Computed values

Formula, Symmetry, System, Method, Remark, Maximum zone-center phonon frequency (no LO-TO splitting) [1/cm], experiment
TiMo₂Sn, Ama2, -, DFT (PBEsol), without LO-TO splitting, 286, -
ZrSn₂S₃Se₃, P3m1, "biaxial ε_∥ = +0.5%, (0001) plane", HSE06+D3(BJ), without LO-TO splitting, 344, -
TaOsRh₂, P4/mmm, -, DFT (r2SCAN), "doubtful: differences from other cells or methods may come from unequal k-meshes, smearings or other settings; without LO-TO splitting", 224, -
PtZn₂, P-3m1, -, PET-OMat-S (machine-learned potential), without LO-TO splitting, 192, -
L21 ScCo₂Sn, -, at p = 5 GPa, PET-OMat-S (machine-learned potential), without LO-TO splitting, 273, -
RbInAsH, P3m1, -, optPBE-vdW, without LO-TO splitting, 1322, -
CdSc3O, Pm-3m, -, DFT (PBEsol), without LO-TO splitting, 466, -
Mn₂CoAl, F-43m, "biaxial ε_∥ = -3%, (110) plane", DFT (r2SCAN), "doubtful: the run may have ended in a false, metastable or unconverged electronic or spin state; without LO-TO splitting", 386, -
Rh₂CdIn, P4/mmm, -, DFT (r2SCAN), without LO-TO splitting, 192, -
Ba2LuPO6, Fm-3m, +1.6% biaxial strain in the (001) plane, optPBE-vdW, without LO-TO splitting, 701, -
ordered Mg₀.₂₅Cd₀.₂₅Hg₀.₅Se, Pm, -, r2SCAN+D3(BJ)-ATM, without LO-TO splitting, 281, -
PtAl₃, R-3m, -, DFT (r2SCAN), without LO-TO splitting, 373, -
CsGeSe₃, P-1, -, DFT (PBEsol), without LO-TO splitting, 302, -
Mg₅NbO₆, C2/m, -, DFT (PBEsol), without LO-TO splitting, 563, -
CsSbTe2, R3m, -, PET-OMat-S (machine-learned potential), without LO-TO splitting, 142, -
Ti₃SeO₅, P31m, -, DFT (LDA), without LO-TO splitting, 637, -
α-SnS, Pnma, at 3 GPa, PET-OMAD-S (machine-learned potential), without LO-TO splitting, 283, -
Ga6Se5S, P3m1, +1.6% uniaxial strain along [1-100], HSE06+D3(BJ), without LO-TO splitting, 336, -
Co₂HfSi₂, I4/mmm, "(110) in-plane biaxial strain of +2%, no out-of-plane cell relaxation", DFT (r2SCAN), without LO-TO splitting, 493, -
Ba₂P, I4/mmm, same cell size and shape as Ba₂As, DFT (PBEsol), without LO-TO splitting, 201, -
BAl3P3Sb, Pmm2, -, DFT (PBEsol), without LO-TO splitting, 531, -
Au₂ZnSiTe₄, I-4, -, PET-OMat-S (machine-learned potential), without LO-TO splitting, 309, -
chalcopyrite ZnSiP2, I-42d, -, DFT (PBEsol), without LO-TO splitting, 485, highest zone-centre phonon = 494 cm⁻¹ (optical phonon spectroscopy)
ordered Hg₀.₂₅Cd₀.₇₅S₀.₅Te₀.₅, P3m1, -, Stillinger-Weber (force field), without LO-TO splitting, 349, -